crystal & space group & functional & Hubbard-I f-ion valence & VB → f electron transfer energy in the Hubbard-I limit [eV] \\
\hline
Cd₃Ni₂Tm₂ & Cmmm & the Hubbard-I limit (on PBEsol, with multiplets scaled to measurement) & 3 & 2.0 \\